PET-OMat-S (machine-learned potential) predicts that NiReP (P-62m, #189) has a formation enthalpy of -0.3 eV/atom. r²SCAN predicts that LiI (Fm-3m) (remark: doubtful) has a mean atomic volume of 27 A^3/atom. As measured, it has a volume of 27.00 Å³/atom (diffraction). GGA-PBE predicts that Pb3Se2Te (C2/c, #15) ((100) biaxial strain, ε = -2.4%) has a d_max from Te to its first coordination shell of 3.240 Å and an εzz (z normal to the (100) plane) of 2.511 %. revPBE gives AgZr3 (Pm-3m, #221) ((001) biaxial strain, ε = -1.5%) a D(E) averaged from about 0.2 eV below to about 0.2 eV above EF of 1.390 states/eV per atom, a mean magnitude of the group velocity on the Fermi surface of 2.649 10⁵ m/s, a strain-induced change in total energy of 3.732 meV atom⁻¹ and a mean biaxial stress (tension positive) of -1.623 GPa. HSE predicts that Li2CuSb (F-43m) (+1% biaxial strain in the (001) plane) has a theoretical direct gap Eg,dir of 1.979 eV. mBJ gives Al2GaIn2N5 (Cm, #8) a hole effective mass (harmonic mean over directions) of 1.070 m0. GGA-PBEsol predicts that MnVAs (P4/nmm, #129) ((100) biaxial strain, ε = +2.25%) (remark: doubtful: the cells may differ in a second way, such as a distortion that only some of them made, so their differences needn't come from the stated change) has a mean atomic volume of 14 A^3/atom. Experiment gives unstrained MnVAs (P4/nmm) a volume of 14.97 Å³/atom (diffraction). LDA gives tetragonal thallium monosulfide (I4/mcm, #140) (remark: without LO-TO splitting) a highest optical phonon frequency at Γ of 302 cm-1. MACE-MPA-0 (machine-learned potential) predicts that PdLaRbO3 (Imm2, #44) has a lowest zone-center optical phonon frequency (negative if imaginary) of -100.3 cm-1. GGA-PBEsol gives Cr4TaC5 (R-3m, #166) (spins antiparallel between neighbouring (11-20) planes) (remark: doubtful) a net magnetic moment μ of 0.0 μB/atom. LDA gives TaNbN2 (Cm) (+2.4% uniaxial strain along [001], other dimensions held) (remark: doubtful) a strain-induced change in total energy of 10.43 meV atom⁻¹. GGA-PBEsol gives a sheet of Ga2SeTe2 (remark: doubtful) a work function φ of 5.4 eV. AM05 gives GaBAsSb (Pmm2, #25) (+3% uniaxial deformation along [100], cell otherwise fixed) (remark: doubtful) a D(E) averaged from about 0.2 eV below to about 0.2 eV above EF of 0.041 states/eV per atom. r²SCAN gives Ni5Co6Fe (P3m1, #156) a net magnetic moment μ of 1.4 μB/atom. MACE-MPA-0 (machine-learned potential) predicts that GeSiO4 (F-43m) has a Hill shear modulus of 42.28 GPa, a Hill-averaged Young's modulus of 114.3 GPa, an elastic stiffness c11 of 158.3 GPa, an elastic stiffness c12 of 113.1 GPa, an elastic stiffness c44 of 64.23 GPa and a ν_VRH of 0.351. LDA gives SnSi7C8 (Pm, #6) (applied [010]–[001] shear of +6.75%) an electron effective mass m* of 0.35 m0. revPBE predicts that AlGa2N3 (P6_3mc, #186) (remark: doubtful: it includes the strain energy of another functional's geometry) has an E_rel (reference: P3m1 ordering, 33% unlike pairs) of -0.001 meV atom⁻¹. PET-OMAD-S (machine-learned potential) gives AlB3P4 (Imm2) (remark: doubtful: it includes the strain energy of another functional's geometry) a formation enthalpy of 0.2 eV/atom. GGA-PBEsol gives MgZnO2 (P-4m2) (+2.4% biaxial strain in the (001) plane) a hole effective mass (harmonic mean over directions) of 0.915 m0, a strain-induced change in total energy of 3.549 meV atom⁻¹ and a mean biaxial stress (tension positive) of 1.951 GPa. PET-MAD-S 1.6 (machine-learned potential) gives Al2CuAg2 (Immm, #71) (+1% equibiaxial strain in (001), other strain components zero) a strain-induced change in total energy of 1.810 meV atom⁻¹ and a mean biaxial stress (tension positive) of 1.867 GPa. PBE+D4 gives In2SeS (P-3m1, #164) ((0001) biaxial strain, ε = -4.5%) (remark: without LO-TO splitting) a highest optical phonon frequency at Γ of 305 cm-1. GGA-PBEsol predicts that niobium diarsenide (C2/m, #12) ([100] axis strained uniaxially by +0.5%) has a d_max from As to its first coordination shell of 3.055 Å and a mean transverse strain ε_trans of -0.100 %. GGA-PBEsol predicts that GeSi3 (R-3m, #166) has a theoretical direct gap Eg,dir of 0.310 eV. r²SCAN+rVV10 gives ThIrPb (P-62m) a D(E) averaged from about 0.2 eV below to about 0.2 eV above EF of 0.226 states/eV per atom. GGA-PBEsol gives Ca2SrF6 (I4/mmm, #139) ([100] axis strained uniaxially by +1.5%) a mean atomic volume of 14 A^3/atom. optB88-vdW predicts that Ti2VCN2 (P-3m1) (remark: doubtful) has a D(E) averaged from about 0.2 eV below to about 0.2 eV above EF of 0.480 states/eV per atom. GGA-PBEsol predicts that Ba2SnTiO6 (Amm2) (-0.5% biaxial strain in the (001) plane) has a d_max from Ti to its first coordination shell of 1.942 Å and an εzz (z normal to the (001) plane) of 0.311 %. GGA-PBEsol predicts that φ-In2Ag ((100) biaxial strain, ε = +2.4%) has a mean atomic volume of 22 A^3/atom. When unstrained In2Ag (I4/mcm) is measured, the volume is 22.17 Å³/atom (diffraction). GGA-PBE gives scandium orthoniobate (P-4m2, #115) a mean atomic volume of 11 A^3/atom. PET-OMat-S (machine-learned potential) predicts that In6As5Sb (Cm) has a Debye characteristic temperature from elastic data of 222.1 K. GFN1-xTB (tight binding) predicts that CaF2-type cobalt disilicide has a bulk modulus of 173 GPa. Measurements on CoSi2 (Fm-3m) find a bulk modulus of 158 GPa (298 K, 660 Å film on Si(100), from fitted C11 and C12, Brillouin scattering). rigid-ion Morse (force field) gives cuprite (red copper oxide) (+3% uniaxial deformation along [111], cell otherwise fixed) a strain-induced change in total energy of 4.842 meV atom⁻¹ and a uniaxial stress (tension positive) of 3.916 GPa.